Calculated properties

| compound | symmetry | system | theory | remark | result | expt. |
|---|---|---|---|---|---|---|
| La2CSe | R-3m | - | DFT (r2SCAN) | - | isotropic shear modulus μ (Hill approximation) 46.09 GPa; aggregate Young's modulus Y (VRH) 116.6 GPa; second-order elastic constant C11 137.2 GPa; second-order elastic constant C12 55.44 GPa; second-order elastic constant C13 52.99 GPa; second-order elastic constant C33 147.1 GPa | - |
| ZrTi4Fe5 | P4/mmm | neutral zirconium-site vacancy, calculated in a cell of 40 atoms | hybrid DFT (HSE06) | - | density of states within about 0.4 eV of the Fermi energy 0.211 states/eV per atom | - |
| Zr10Ga6N | P-31m | neutral zirconium-site vacancy (site 3 of 3), 34-atom cell, chemical potentials of the pure elements | vdW-DF-C09 | doubtful: it includes the strain energy of another functional's geometry | defect formation energy 4.04 eV | - |
| CuSnBiTe3 (110) surface | P21/m | 7.7 Å thick | hybrid DFT (HSE06) | doubtful: it includes the strain energy of another functional's geometry | surface energy σ 0.17 J m⁻² | - |
| MoPt2Si3 | Pmc21 | - | r2SCAN+SOC | - | density of states within about 0.4 eV of the Fermi energy 0.200 states/eV per atom | - |
| TiPt4Ni3Si8 | Pm | Co substituting for Pt (site 2 of 4), 1 in 8 | hybrid DFT (HSE06) | - | density of states within about 0.4 eV of the Fermi energy 0.281 states/eV per atom | - |
| Y3ScC2Se2 (11-20) surface | P3m1 | 7.3 Å thick | DFT-LDA | - | theoretical lowest direct band-gap energy E_dir 1.019 eV | - |
| InRhF6 | C2/m | 2D slab, 2L | HSE12 | - | theoretical lowest direct band-gap energy E_dir 4.777 eV | - |
| ZrTiSi4 (010) surface | P-1 | 15.1 Å thick | rev-vdW-DF2 | - | electron work function 4.06 eV | - |
| Y6CSe5 | C2/m | - | MGGAC | - | density of states within about 0.4 eV of the Fermi energy 0.389 states/eV per atom | - |
| InTe | Fm-3m | platinum substitutional on indium, on 1 of 16 sublattice sites | SevenNet-l3i5 (machine-learned potential) | - | substitutional energy 0.31 eV | - |
| Ca2Cu3 (11-20) surface | P-3m1 | 8.2 Å thick | DFT-LDA | - | electron work function 3.52 eV | - |
| chalcopyrite MgSiAs2 | I-42d | Y substituting for Mg, 1 in 16 | Hartree-Fock | doubtful | net μ_spin per cell 1 μB | - |
| CaScSn6 | P4/mmm | niobium substitutional on scandium, on 1 of 4 sublattice sites | DFT (PBEsol) | - | substitutional energy 2.46 eV | - |
| delafossite PdCoO2 | R-3m | rhodium substitutional on palladium, on 1 of 7 sublattice sites | DFT (PBEsol) | - | substitutional energy 0.24 eV | - |
| AcAt3 | - | (0001) slab, roughly 12 Å in thickness, outermost At sites occupied by Cl | hybrid DFT (HSE06) | - | ionization potential 5.29 eV | - |
| SrP2 | P21/c | tin substitutional on phosphorus (site 1 of 3), on 1 of 24 sublattice sites | PBEsol+D3(BJ) | - | theoretical largest energy gap near the Fermi level 0.434 eV; theoretical E_LUMO − E_HOMO 0.000 eV | undoped SrP2 (P21/c): band gap 1.3 eV (UV-vis spectroscopy) |
| WRu2 | I41/amd | - | DFT (PBEsol) | - | volume per atom 14.2 Å³/atom | - |
| WMo5Co7 | R3m | hafnium substitutional on tungsten, on 1 of 4 sublattice sites | DFT (r2SCAN) | doubtful | substitutional energy -0.85 eV | - |
| MnIr3Al2 | P-3m1 | - | MACE-MPA-0 (machine-learned potential) | - | isotropic shear modulus μ (Hill approximation) 97.46 GPa; aggregate Young's modulus Y (VRH) 259.3 GPa; second-order elastic constant C11 413.2 GPa; second-order elastic constant C12 194.9 GPa; second-order elastic constant C13 157.3 GPa; second-order elastic constant C33 448.1 GPa | - |
| In4Al2N3AsP2 | R3 | - | PET-OMat-S (machine-learned potential) | - | E_f -0.08 eV/atom | - |
| Li2Sn2Se3 | P-1 | - | DFT (PBEsol) | - | a-axis lattice constant 4.261 angstrom; length of lattice vector b 6.634 angstrom; c-axis lattice parameter 6.842 angstrom | - |
| Ga2GeO5 | Cmcm | - | DFT (r2SCAN) | - | volume per atom 10.8 Å³/atom | - |
| V2Ru3 | I4/mmm | titanium substitutional on vanadium, on 1 of 10 sublattice sites | DFT (r2SCAN) | - | a-axis lattice constant 2.989 angstrom; c-axis lattice parameter 15.28 angstrom; average distance from the dopant site to its 8 nearest neighbors 2.578 angstrom; volumetric strain based on volume per atom 0.539 % | - |
| Cd5S3Se2 | C2 | Ag substituting for Cd (site 1 of 3), 1 in 15 | MS1 | doubtful: it includes the strain energy of another functional's geometry | substitutional energy 2.08 eV | - |
| Mg2Cd3STe4 | Imm2 | - | SevenNet-0 (machine-learned potential) | - | lowest zone-centre optic mode frequency (negative when imaginary) 25.77 cm-1 | - |
| A15 Nb3Al | Pm-3n | As substituting for Nb, 1 in 24 | SOGGA | doubtful: it includes the strain energy of another functional's geometry | substitutional energy -0.70 eV | - |
| HfWSi2C4 (11-20) surface | P3m1 | 8.0 Å thick | r2SCAN+SOC | doubtful: it includes the strain energy of another functional's geometry | surface energy σ 1.64 J m⁻² | - |
| Sc4NS (010) surface | C2/m | 10.0 Å thick | DFT (r2SCAN) | - | surface energy σ 1.56 J m⁻² | - |
| VTiTaO6 | P42nm | neutral interstitial oxygen, 36-atom cell, chemical potentials of the pure elements | SCAN+rVV10 | doubtful: it includes the strain energy of another functional's geometry | defect formation energy 1.23 eV | - |
| Pb4SeTe3 | C2/m | neutral selenium-site vacancy, 48-atom cell, chemical potentials of the pure elements | PET-MAD-S 1.6 (machine-learned potential) | - | defect formation energy 2.80 eV | - |
| CdZn4S4Se (100) surface | I-4m2 | 7.8 Å thick | DFT (PBEsol) | - | theoretical energy gap 1.98 eV | - |